Calculated properties

Task: estimate the rVV10 result for CdSbO2F (P21/m).
Answer: mean atomic volume 16.0 Å³/atom

Task: estimate the GW (G0W0 from r²SCAN) result for Tl2NaKI4 (P2/m) (-1.5% uniaxial strain along [100]).
Answer: theoretical band gap E_g 4.49 eV

Q: What does r²SCAN+D3(BJ)-ATM give for SnInScSrO6 (R3)?
A: The min. optical phonon freq. at Γ (imag. as negative) is 123.0 cm^-1, the mean high-frequency relative permittivity is 4.039, the long-wavelength index of refraction (isotropic average) is 2.010 and the refractive index difference n_e − n_o is -0.068.

Task: estimate the r2SCAN result for SrCs2I3Cl (Immm) (remark: without LO-TO splitting).
Answer: ω_max(Γ) 244 cm^-1

Task: estimate the PBEsol+DMFT result for TaCoPtZn (I-4m2).
Answer: theoretical band gap E_g 0.00 eV

Task: estimate the HSE06 result for L12-ordered CuAu3 (+3.6% shear strain between [110] and [001]).
Answer: elastic strain energy 1.990 meV per atom and shearing stress (τ) 1.339 GPa

Task: estimate the r2SCAN result for rock-salt MgSe (Fm-3m) (+1.8% shear strain between [110] and [001]).
Answer: avg. NN distance r_NN 2.732 Å, min. Mg–1NN distance 2.732 Å and maximum first-shell bond length around magnesium 2.732 Å

Q: What does PBEsol give for GaMo2C MAX phase (P63/mmc) (+2% biaxial strain in the (0001) plane, other dimensions held)?
A: The DOS within ~0.2 eV of E_F is 0.592 states/eV per atom, the elastic strain energy is 13.43 meV per atom and the average in-plane stress (σ_xx + σ_yy)/2 (tensile > 0) is 7.868 GPa.

Task: estimate the HSE06 result for Ti3In (Pmmn).
Answer: DOS within ~0.2 eV of E_F 0.542 states/eV per atom

Task: estimate the BEEF-vdW result for SrCdZn2Si2 (P-3m1).
Answer: E_form -0.09 eV/atom

Measurements on Cd0.5Zn0.5S0.5Se0.5 (wurtzite, P63mc) find a band gap of 2.43 eV (film, 300 K, optical transmission).
Q: What does LDA give for CdZnSSe (Cm)?
A: The theoretical band gap E_g is 0.81 eV.

Task: estimate the HSE06 result for In3NPSb (Cm).
Answer: DOS within ~0.4 eV of E_F 0.130 states/eV per atom

Q: What does PBEsol give for CdHg3Se4 (Pm-3m)?
A: The theoretical band gap E_g is 0.00 eV.

Q: What does HSE06 give for Al3B3As4Sb2 (P3m1) (remark: doubtful: it includes the strain energy of another functional's geometry)?
A: The E_form is 0.03 eV/atom.

Q: What does PBEsol give for RhSrKF6 (P312) (+1.5% biaxial strain in the (11-20) plane, other dimensions held)?
A: The elastic strain energy is 2.553 meV per atom and the average in-plane stress (σ_xx + σ_yy)/2 (tensile > 0) is 1.613 GPa.

Task: estimate the HSE06 result for Al2ZnCdLa (I-4m2).
Answer: min. optical phonon freq. at Γ (imag. as negative) 83.64 cm^-1

Q: What does PBEsol give for Sc3Ru2Tl (P4/mmm)?
A: The DOS within ~0.2 eV of E_F is 0.463 states/eV per atom, the modulus of rigidity (Hill average) is 49.58 GPa, the aggregate Young's modulus Y (VRH) is 129.7 GPa, the elastic modulus C11 is 218.1 GPa, the elastic modulus C12 is 71.72 GPa and the elastic modulus C13 is 86.62 GPa.

Task: estimate the PBEsol result for bismuth antimonate (Cmc21).
Answer: θ_D from elastic constants 383.8 K

Q: What does PBEsol give for NaBi2 (Fd-3m)?
A: The mean atomic volume is 33.5 Å³/atom.

Q: What does vdW-DF2 give for Al2MgF8 (C2/m)?
A: The E_form is -3.81 eV/atom.

Task: estimate the r2SCAN result for ZnCaBaCs2Se4 (Cm).
Answer: frequency of the highest optical mode at Γ in the computed cell 262.1 cm^-1 and excess enthalpy over a mechanical mixture of C2/m Cs2BaZn2Se4 and C2/m Cs2BaCa2Se4 9.224 meV per atom

Task: estimate the PBEsol result for LuBa2PO6 (Fm-3m) (-0.8% biaxial strain in the (001) plane).
Answer: min. optical phonon freq. at Γ (imag. as negative) 136.4 cm^-1, mean high-frequency relative permittivity 4.545, long-wavelength index of refraction (isotropic average) 2.132 and refractive index difference n_e − n_o 0.001

Q: What does PET-OMAD-S (machine-learned potential) give for HgRbCsGeSe4 (I-4) (remark: doubtful: the cell is unstable against strain in DFT)?
A: The elastic modulus C11 is 38.97 GPa, the elastic modulus C12 is 26.75 GPa, the elastic modulus C13 is 14.50 GPa, the elastic modulus C33 is 20.81 GPa and the elastic modulus C44 is 6.46 GPa.

Q: What does r2SCAN give for MoGeO2 (C2/m) (-2% biaxial strain in the (010) plane)?
A: The min. optical phonon freq. at Γ (imag. as negative) is 75.24 cm^-1.

Task: estimate the PBEsol+SOC result for Mo5Lu (P4/mmm).
Answer: DOS within ~0.2 eV of E_F 0.770 states/eV per atom

Q: What does DD-r²SCANH give for pyrite-type GeN2 (at 15 GPa)?
A: The theoretical band gap E_g is 4.75 eV.

Task: estimate the B1WC result for In2AlP2As (P3m1).
Answer: theoretical minimum direct band gap 1.800 eV

Q: What does PBEsol give for GaIn3YN5 (R3m)?
A: The elastic modulus C33 is 256.3 GPa, the elastic modulus C44 is 18.72 GPa, the ν (Hill average) is 0.372, the longitudinal sound velocity v_l (polycrystalline) is 5.422 km s⁻¹, the isotropic aggregate V_S is 2.449 km s⁻¹ and the θ_D from elastic constants is 332.5 K.

Task: estimate the HSE06+BSE result for Al2InN3 (Imm2) (+2.4% biaxial strain in the (001) plane).
Answer: n(589 nm) with excitonic effects 2.405

Task: estimate the PBEsol+SOC result for HfNi3Zn4 (I4/mmm) (on the lattice of HfTi3Zn4).
Answer: DOS within ~0.2 eV of E_F 1.176 states/eV per atom and largest on-site spin moment 0.048 μ_B

Q: What does SCAN give for GaAg3 (Pm-3m)?
A: The theoretical band gap E_g is 0.00 eV.

Q: What does PBEsol give for Fe2CoIr6 (P-31m) (+4.5% biaxial strain in the (0001) plane)?
A: The mean atomic volume is 14.0 Å³/atom.